First-principles data

With vdW-DF3-opt1, we obtain for Hg3MgSe4 (R3m) an average volume per atom of 29 A^3/atom.
With HSE06, we obtain for SrCo3Ga2 (P6/mmm) (remark: doubtful) an average volume per atom of 18 A^3/atom.
Calculations on K6Au2IBr3 (C2) with r2SCAN+D4 yield an average volume per atom of 37 A^3/atom.
With r2SCAN+rVV10, we obtain for MgSc3Co2 (P4/mmm) an average volume per atom of 18 A^3/atom.
Calculations on SrYAl3Ga (R3m) with HSE06 yield an average volume per atom of 22 A^3/atom.
Calculations on TiPtSSe3 (Pm) (+1.5% biaxial strain in the (100) plane) with rVV10 yield an average volume per atom of 22 A^3/atom.
With PET-OMat-S (machine-learned potential), we obtain for silver diphosphide (P21/c) an average volume per atom of 19 A^3/atom. When it is measured, the volume is 18.76 Å³/atom (diffraction).
Calculations on AlBiO2 (C2/m) with PBEsol yield an average volume per atom of 14 A^3/atom.
Calculations on CoNi3 (R-3m) with PBEsol yield an average volume per atom of 10 A^3/atom.
With SevenNet-0 (machine-learned potential), we obtain for B20 RuGe an average volume per atom of 15 A^3/atom.
Calculations on Mo7Ir (I4/mmm) with PBEsol yield an average volume per atom of 15 A^3/atom.
Calculations on BaSr3Cu4Sb4 (C2/m) with HSE06 yield an average volume per atom of 27 A^3/atom.
With PBEsol, we obtain for AgCuSn2 (P4/mmm) an average volume per atom of 19 A^3/atom.
With SevenNet-l3i5 (machine-learned potential), we obtain for K2MgGeO4 (I-4) an average volume per atom of 16 A^3/atom.
Calculations on Hg5SSeTe3 (R3m) (-1% uniaxial strain along [0001]) with PBEsol yield an average volume per atom of 31 A^3/atom.
With r2SCAN, we obtain for Ga2SiTe (I-42d) (-1% uniaxial strain along [001]) an average volume per atom of 26 A^3/atom.